Computed values

Compound; Space group; System; lab value; Method; Remark; Result
C1 Ge4; C2/m; -; -; PET-OMAD-S (machine-learned potential); without LO-TO splitting; highest phonon wavenumber at q = 0 (without LO–TO splitting) 641 cm^-1
O4 Ti1 Zr1; P-4m2; at 10 gigapascals; O4 Ti1 Zr1 (alloy, Pbcn) at ambient pressure: band gap 3.65 eV (diffuse reflectance at room temperature); r2SCAN0; -; calculated VBM–CBM gap 5.05 eV
TiW; Cmmm; -; -; DFT-PBEsol; -; "lattice constant a 3.137 Å; unit-cell parameter b 4.504 Å; c 4.426 Å; ρ 12.30 g/cm³; nearest-neighbor distance averaged over all atoms 2.713 Å; shortest Ti–neighbor distance in the first coordination shell 2.713 Å"
Cl4 Cs1 Mn1 Rb1; I4mm; AFM, alternating (110) planes; -; DFT-r2SCAN; -; net magnetization 0.00 μB/atom
CuAlAsCl; R3m; +1.2% biaxial strain in the (0001) plane; -; DFT-PBEsol; -; "lattice constant a 4.001 Å; c 18.71 Å; ρ 3.858 g/cm³; nearest-neighbor distance averaged over all atoms 2.326 Å; shortest Al–neighbor distance in the first coordination shell 2.347 Å; largest Al–ligand distance in the first coordination shell 2.413 Å"
Fe1 La2 O6 Sc1; P4/mmm; -; -; DFT-PBE; -; net magnetization 0.24 μB/atom
Cd3 O5 Si1; P4/nmm; +1% biaxial strain in (001), no Poisson relaxation; -; MACE-MPA-0+D3(BJ) (machine-learned potential); -; "ΔE vs. the undeformed cell 2.104 meV/atom; mean in-plane normal stress in the tension-positive convention 2.502 GPa"
O5 V1 W1; I4mm; -; -; DFT-PBE; doubtful: it includes the strain energy of another functional's geometry; heat of formation -2.10 eV atom⁻¹
Mo4 S5 Se3; Pm; 25% unlike-species pairs, Pm ordering; -; PBE+D3(BJ); -; "ρ 5.952 g/cm³; nearest-neighbor distance averaged over all atoms 2.431 Å; lattice constant a 5.531 Å; unit-cell parameter b 3.195 Å; c 12.33 Å; conventional-cell β 90.01 °"
MoSn2; P6222; -1.6% biaxial strain in the (0001) plane; -; DFT-HSE06; -; calculated min. direct gap 0.894 eV
Ge5 S1 Te4; Cm; biaxial ε_∥ = -1.2%, (001) plane; -; DFT-r2SCAN; -; calculated min. direct gap 0.803 eV
alpha-GeTe; -; biaxial ε_∥ = +2.25%, (0001) plane; -; DFT-PBE; -; "ΔE vs. the undeformed cell 7.370 meV/atom; mean in-plane normal stress in the tension-positive convention 1.826 GPa"